Simulation summary

compound & symmetry & theory & result & observed \\
\hline
GeCTe4 & C2 & PBE & density 4.630 g/cm^3; average nearest-neighbor distance ⟨d$_{NN}$⟩ 2.335 Å; lattice parameter a 12.39 Å; length of lattice vector b 6.790 Å; lattice parameter c 10.88 Å; cell angle beta (conventional cell) 111.2 ° & - \\
cubic Au & Fm$\bar{3}$m & PBEsol & density 19.29 g/cm^3; average nearest-neighbor distance ⟨d$_{NN}$⟩ 2.884 Å; lattice parameter a 4.078 Å; mean Au-site bond distance (CN = 12) 2.884 Å & density = 19.3 g/cm³ (pure), a = 4.078 Å (fcc, 298 K) \\
Sr2HfNbO6 & P4/mmm & r2SCAN & density 6.668 g/cm^3; average nearest-neighbor distance ⟨d$_{NN}$⟩ 2.197 Å; lattice parameter a 4.070 Å; lattice parameter c 8.157 Å; mean Hf-site bond distance (CN = 6) 2.043 Å & - \\
trigonal Ti$_{5}$S$_{2}$Se$_{8}$ & P$\bar{3}$m1 & PBE+D3(BJ) & density 5.191 g/cm^3; average nearest-neighbor distance ⟨d$_{NN}$⟩ 2.505 Å; lattice parameter a 3.456 Å; lattice parameter c 28.91 Å; mean Ti-site bond distance (CN = 6) 2.515 Å & - \\